tetragonal Sc₄YN₅ in I4/mmm; PET-OMAD-S (machine-learned potential); volume 11.8 Å³/atom
CsAu3S2 in P-3m1; WC; volume 27.0 Å³/atom; vs measured: volume 28.11 Å³/atom (diffraction)
Ge3Si3N8 in C2, -1% biaxial strain in the (010) plane; PBE; volume 10.5 Å³/atom
tetragonal CaTl₂Si₂ in P4mm, +1% (110) biaxial strain; SevenNet-0 (machine-learned potential); volume 30.9 Å³/atom
SbInNi2O6 in R3; SevenNet-l3i5 (machine-learned potential); volume 11.5 Å³/atom
Ca3CTe in Pm-3m; LDA; volume 23.4 Å³/atom
rhombohedral GaAlO₃ in R3̄c; PBE; volume 9.6 Å³/atom
cubic CsOs₂O₆ in Fd3̄m, +1.5% (001) biaxial strain; r2SCAN; volume 15.0 Å³/atom
Pd in Fm-3m; SevenNet-l3i5 (machine-learned potential); volume 15.5 Å³/atom; vs measured: volume 14.75 Å³/atom (diffraction)
Pb3Mg3S2Se4 in P4mm; PBE; volume 25.2 Å³/atom
trigonal SrZn₂Sb₂ in P3̄m1; PBE+rVV10L; volume 27.4 Å³/atom; vs measured: volume 27.06 Å³/atom (diffraction)
Li in Fm-3m; MEAM (force field); volume 21.3 Å³/atom; vs measured: volume 21.35 Å³/atom (diffraction)
CdI2-type vanadium(IV) telluride; PBEsol; volume 23.6 Å³/atom; vs measured: VTe2 (C2/m): volume 24.47 Å³/atom (diffraction)
ZrGeO4 in Cmmm; PW91; volume 11.4 Å³/atom; vs measured: ZrGeO4 (I41/a): volume 10.41 Å³/atom (diffraction)
tetragonal Pd₃Ni₃Cd₂N₂ in P4mm; PBE; volume 13.2 Å³/atom
orthorhombic Ga₂Al₃P₂As₃ in Imm2; PET-MAD-S 1.6 (machine-learned potential); volume 21.9 Å³/atom
rhombohedral ScAlO₃ (scandium orthoaluminate) in R32; r2SCAN; volume 10.1 Å³/atom; vs measured: ScAlO3 (Pnma): volume 9.30 Å³/atom (293 K, diffraction)
CaCu5-type lanthanum pentanickel; SevenNet-l3i5 (machine-learned potential); volume 14.2 Å³/atom; vs measured: volume 14.42 Å³/atom (diffraction)
rhombohedral Cd₂Zn₃S₅ in R3m, -1% (112̄0) biaxial strain; PET-OMat-S+D3(BJ) (machine-learned potential); volume 21.4 Å³/atom
PdPtCo2O4 in C2/m, +2% uniaxial strain along [001]; PET-OMat-S (machine-learned potential); volume 10.6 Å³/atom
InBiS2 in P-6m2; SCAN; volume 28.7 Å³/atom
tetragonal Bi₂TiAlO₆ in I4/m, at 12 gigapascals; PBE; volume 11.2 Å³/atom
MoReS4 in P-6m2; rev-vdW-DF2; volume 17.7 Å³/atom
monoclinic InGa₃Al₂N₆ in Cm, -2% (001) biaxial strain; PBE; volume 11.7 Å³/atom
orthorhombic SnGeO₂ in Cmc2₁, at 1 gigapascals; LDA; volume 14.9 Å³/atom
SnZn3O4 in P3m1; AM05; volume 13.4 Å³/atom
monoclinic Si₃C₂ in Cm, under uniaxial strain of +0.8% in the [010] direction; GFN1-xTB (tight binding); volume 13.2 Å³/atom
tetragonal Bi₂CdS₄ in I4̄2d, at 8 gigapascals; PET-OMat-S (machine-learned potential); volume 20.4 Å³/atom
tetragonal Ba₂SrTi₃O₉ in P4/mmm, under uniaxial strain of -1% in the [001] direction; MACE-MPA-0 (machine-learned potential); volume 12.8 Å³/atom
fluorite-type cobalt disilicide, under uniaxial strain of -3% in the [110] direction; LDA; volume 12.1 Å³/atom; vs measured: unstrained CoSi2 (Fm-3m): volume 12.87 Å³/atom (diffraction)
tetragonal TiVO₄ in I4̄m2; PET-OMat-S (machine-learned potential); volume 11.6 Å³/atom
rhombohedral Ti₅C₂N₃ in R3̄m, -3% (0001) biaxial strain; MACE-MPA-0 (machine-learned potential); volume 9.4 Å³/atom